Experimentally, AlLa3O (Pm-3m) has a = 5.032 Å (X-ray powder diffraction).
Task: estimate the DFT (r2SCAN) result for AlLa3O (space group Pm-3m, no. 221).
Answer: lattice constant a 5.039 angstrom, crystal density 5.967 g/cm3, average nearest-neighbor distance ⟨dNN⟩ 2.728 angstrom, shortest bond length from O to its first coordination sphere 2.519 angstrom and d_max from O to its first coordination shell 2.519 angstrom

Task: estimate the DFT (r2SCAN) result for SnHgAg2S2Te2 (space group Fmm2, no. 42).
Answer: lattice constant a 8.495 angstrom, b lattice parameter 8.901 angstrom, c 12.34 angstrom, crystal density 6.084 g/cm3 and average nearest-neighbor distance ⟨dNN⟩ 2.583 angstrom

Q: What does DFT (r2SCAN) give for BeHF (space group I212121, no. 24) ((100)-plane biaxial strain: -3%) (remark: doubtful: two programs disagree under PBEsol)?
A: The lattice constant a is 4.066 angstrom and the ε⊥ (normal to the (100) plane) is 0.177 %.

Measurements on BaWO4 (I41/a) find a = 5.64, c = 12.689 Å (tetragonal) and a density of 6.4 g/cm³ (tetragonal).
Q: What does DFT (r2SCAN) give for scheelite-type barium tungstate (space group I41/a, no. 88)?
A: The lattice constant a is 5.644 angstrom, the c is 12.68 angstrom, the crystal density is 6.332 g/cm3 and the average nearest-neighbor distance ⟨dNN⟩ is 1.944 angstrom.

Q: What does DFT (r2SCAN) give for Ga2AsSb (space group P3m1, no. 156) (ε_[11-20] = +2.4%, uniaxial)?
A: The lattice constant a is 4.165 angstrom, the c is 13.70 angstrom, the crystal density is 5.342 g/cm3, the average nearest-neighbor distance ⟨dNN⟩ is 2.526 angstrom, the shortest bond length from Ga to its first coordination sphere is 2.464 angstrom and the d_max from Ga to its first coordination shell is 2.669 angstrom.

Task: estimate the DFT (r2SCAN) result for Cd2MgSe3 (space group P63mc, no. 186).
Answer: lattice constant a 4.301 angstrom, c 20.98 angstrom, crystal density 4.802 g/cm3 and average nearest-neighbor distance ⟨dNN⟩ 2.617 angstrom

Task: estimate the DFT (r2SCAN) result for NaAlPH (space group P63mc).
Answer: lattice constant a 3.858 angstrom, c 10.75 angstrom, crystal density 1.964 g/cm3, average nearest-neighbor distance ⟨dNN⟩ 2.020 angstrom, shortest bond length from P to its first coordination sphere 2.358 angstrom and d_max from P to its first coordination shell 2.358 angstrom

Task: estimate the r²SCAN+rVV10 result for MoOBr2I2 (space group C2/m, no. 12) ((001)-plane biaxial strain: +0.75%).
Answer: lattice constant a 13.25 angstrom, b lattice parameter 3.775 angstrom, c 9.174 angstrom, crystal density 5.175 g/cm3, average nearest-neighbor distance ⟨dNN⟩ 2.359 angstrom and shortest bond length from I to its first coordination sphere 2.712 angstrom

Task: estimate the DFT (PBEsol) result for CuAu-ordered GaAlAs2 (space group P-4m2) (at 3 GPa).
Answer: lattice constant a 3.963 angstrom, c 5.590 angstrom, crystal density 4.663 g/cm3, average nearest-neighbor distance ⟨dNN⟩ 2.425 angstrom, shortest bond length from As to its first coordination sphere 2.425 angstrom and d_max from As to its first coordination shell 2.425 angstrom

Q: What does DFT (r2SCAN) give for Cd2RbCsP2 (space group P4mm, no. 99)?
A: The lattice constant a is 4.542 angstrom, the c is 8.441 angstrom, the crystal density is 4.817 g/cm3, the average nearest-neighbor distance ⟨dNN⟩ is 2.993 angstrom and the average distance between Cd and its 4 nearest neighbours is 2.735 angstrom.

When SrTiO3 (Pm-3m) is measured, a = 3.905 Å and the density is 5.13 g/cm³ (isometric, single crystal).
Q: What does DFT (r2SCAN) give for tausonite (STO)?
A: The lattice constant a is 3.907 angstrom, the crystal density is 5.109 g/cm3, the average nearest-neighbor distance ⟨dNN⟩ is 2.115 angstrom and the average distance between Ti and its 6 nearest neighbours is 1.953 angstrom.

In the lab, LiNbO3 (R3c) shows a = 5.151, c = 13.874 Å (293 K, diffraction) and a density of 4.64 g/cm³ (trigonal, X-ray density).
Task: estimate the hybrid DFT (HSE06) result for ferroelectric LiNbO3 (space group R3c).
Answer: lattice constant a 5.132 angstrom, c 13.85 angstrom, crystal density 4.664 g/cm3, average nearest-neighbor distance ⟨dNN⟩ 1.906 angstrom, shortest bond length from Li to its first coordination sphere 2.061 angstrom and d_max from Li to its first coordination shell 2.236 angstrom

Task: estimate the DFT (r2SCAN) result for GaAgZr4 (space group I422, no. 97) (remark: doubtful: the k-mesh, or the interpolation on it, may be too coarse).
Answer: lattice constant a 6.889 angstrom, c 5.256 angstrom and average distance between Ag and its 2 nearest neighbours 2.628 angstrom

Q: What does DFT (r2SCAN) give for MgCaLi2Br4Cl2 (space group P1, no. 1) (ε_[010] = -1%, uniaxial)?
A: The lattice constant a is 6.698 angstrom, the b lattice parameter is 6.734 angstrom, the c is 7.319 angstrom, the crystal density is 3.156 g/cm3, the average nearest-neighbor distance ⟨dNN⟩ is 2.551 angstrom and the shortest bond length from Ca to its first coordination sphere is 2.704 angstrom.

Task: estimate the DFT (r2SCAN) result for InLi3 (space group Fm-3m, no. 225) (under an applied pressure of 3 GPa).
Answer: lattice constant a 6.431 angstrom, crystal density 3.387 g/cm3, average nearest-neighbor distance ⟨dNN⟩ 2.785 angstrom and mean bond length between the In site and its 8 nearest neighbours 2.785 angstrom

Q: What does DFT (r2SCAN) give for Ir2PtRhAl2 (space group P4mm)?
A: The lattice constant a is 2.903 angstrom, the c is 9.883 angstrom, the crystal density is 14.68 g/cm3, the average nearest-neighbor distance ⟨dNN⟩ is 2.574 angstrom and the average distance between Rh and its 13 nearest neighbours is 2.762 angstrom.